According to r2SCAN, averaged at 300 K, PbCaBr4 (No. 18) has a mean hole mass of 2.14 mₑ.

According to HSE, BiCaO2I (No. 63) has an electronic permittivity of 4.56, a lowest optical vibration at Γ of 47 cm⁻¹ and a highest vibration at Γ, with the longitudinal shift of 585 cm⁻¹.

At the r2SCAN+rVV10 level, Fe3Pt2Ga (Cmmm) shows a calculated band gap of 0.00 eV.

At the GGA-PBEsol level, ScBC (No. 187) (wavelength: 633, thickness: 10) shows a least plasma energy over polarisations of 4.11 eV, a reflectance at 633 nm of 55 %, a plasmonic quality −ε1/ε2 at 633 nm of 0.04, a lightness L* of 78, a redness a* of 1 and a yellowness b* of 1.

According to the study of doping limits (r2SCAN, against HSE06's band edges), LiH (No. 194) has a p-type doping limit above the valence-band top of 2.10 eV and a n-type doping limit below the conduction-band bottom of 0.75 eV.

At the r²SCAN level, Rh9ThY2H3 (No. 164) shows a phonon-limited resistivity at 300 K of 24.0 μΩ cm.

According to r²SCAN, Pt3InAl2 (P6/mmm) has a magnetic moment of 0.00 μB per atom.

At the r2SCAN, of the electrons alone, at long wavelengths level, SrBr2O4 (No. 70) shows a refractive index of 1.913 and a birefringence of 0.379.

According to isotropic Eliashberg theory in r2SCAN, Tc3MoZr2 (No. 166) has a superconducting temperature by isotropic Eliashberg theory in r2SCAN of 8.3 K.

According to r²SCAN, Cu2ZrLi (No. 225) has a magnetic moment of 0.00 μB per atom.

According to r2SCAN+rVV10, NaYI3 (P-6c2) has a least plasma energy over polarisations of 0.85 eV and a share of sunlight that a flat surface absorbs of 78 %.

In the lab, BiB3O6 (monoclinic, C2) shows an electronic permittivity of 3.3 (single crystal, along c, 300 K, polarized IR reflectivity). According to r²SCAN, orthorhombic BiB3O6 has an electronic permittivity of 4.15, a lowest optical vibration at Γ of 46 cm⁻¹, a highest vibration at Γ, with the longitudinal shift of 1331 cm⁻¹ and a mean frequency of the polar vibrations of 107 cm⁻¹.

At the r²SCAN level, CaSn3 (Pm-3m) shows a width of the hyperbolic range of photon energy of 0.00 eV, a chroma C* of 3, a lightness L* of 94, a redness a* of -1, a yellowness b* of 3 and a least plasma energy over polarisations of 5.16 eV.

At the r²SCAN level, TaCeLaO6 (No. 150) shows a volume of 14.5 Å³ per atom.

At the GGA-PBEsol level, Sc3MgN (Pm-3m) shows a logarithmic mean energy of the phonons that couple of 20.5 meV, a London penetration depth without defects of 143 nm, a coherence length without defects of 83 nm, a spread of the superconducting gap over the Fermi surface of 28 % and a product of λ and the phonons' mean square energy of 312 meV².

At the r²SCAN level, CsWF7 (R3) shows a formation energy of -3.02 eV per atom.

According to r2SCAN+D4, Lu2Cu2Se3S (P21/m) has a holes' least distance to the next band, among the states near their edge of 0.03 eV, a hole mass in the lightest direction of 0.39 mₑ, a hole mass in the heaviest direction of 1.23 mₑ, a holes' distance to the next band at their edge of 0.09 eV and a limited density-of-states mass of the electrons of 1.25 mₑ.

At the r²SCAN level, Ga6PtSi2O9 (No. 225) shows a density of 6.52 g/cm³, an energy above competing phases of 118 meV/atom and a cohesive energy of 5.16 eV/atom.

At the linear response in PBEsol level, AgPd2Sr2 (No. 71) shows an electron-phonon coupling λ of 0.14.

At the r²SCAN level, In2Mg2Li (No. 63) (spin polarization neglected) shows a volume of 21.5 Å³ per atom.

According to r2SCAN+rVV10, Er3LiSiS7 (No. 173) has a density of 5.48 g/cm³ and an energy above competing phases of -18 meV/atom.

According to rev-vdW-DF2, PbI (No. 164) has a volume of 38.1 Å³ per atom.

According to r2SCAN+D3, BiNaO2 (No. 15) has a formation energy of -1.53 eV per atom.

At the r²SCAN level, Ni6Co6PuB6 (No. 166) shows a bulk modulus of 219 GPa.

According to linear response in PBEsol, ordered Zr0.5Ti0.5Te2 (No. 10) has an electron-phonon coupling λ of 0.37.

At the r2SCAN+rVV10 with independent particles and HSE06's gap, at 589 nm level, YOBr2 (No. 12) shows a birefringence at 589 nm, if that lies below the direct gap of 0.424 and a refractive index at 589 nm, if that lies below the direct gap of 2.05.

At the r²SCAN level, Ca2BN2I (No. 166) shows a density of 3.38 g/cm³, an energy above competing phases of 16 meV/atom and a cohesive energy of 5.02 eV/atom.

According to r2SCAN+rVV10, LaTlSe2 (No. 194) has a magnetic moment of 0.00 μB per atom.

At the HSE level, FeLiSe2 (No. 122) shows a calculated band gap of 2.18 eV.

At the r²SCAN level, SnHgNi3S2 (No. 166) shows a volume of 16.5 Å³ per atom.

At the GGA-PBE level, MgSbAsO6 (P312) shows an electron effective mass of 0.33 electron masses.

At the r²SCAN level, NiTiH (No. 123) shows a magnetic moment of 0.42 μB per atom.